First-principles data

Crystal, Symmetry, Case, Method, Result, experimental value
tetragonal Cd₂SnSiAs₄, "I-42m, #121", -, MACE-MPA-0 (machine-learned potential), Voigt–Reuss–Hill shear modulus 16.41 GPa; Young's modulus (Voigt–Reuss–Hill average) 44.68 GPa; C11 63.62 GPa; C12 42.27 GPa; C13 49.89 GPa; C33 81.72 GPa, -
CoNiGe4, R-3m, at 5 GPa, r2SCAN meta-GGA, density of states within about 0.2 eV of the Fermi energy 0.253 states/eV per atom, -
orthorhombic platinum digermanide, "Pnnm, #58", +1% biaxial strain in the (001) plane, r2SCAN meta-GGA, atomic volume 18 Å^3/atom, unstrained PtGe2 (Pnnm): volume = 17.39 Å³/atom (diffraction)
orthorhombic La₄CuAu₂Ge, "Pmm2, #25", -, HISS, atomic volume 28 Å^3/atom, -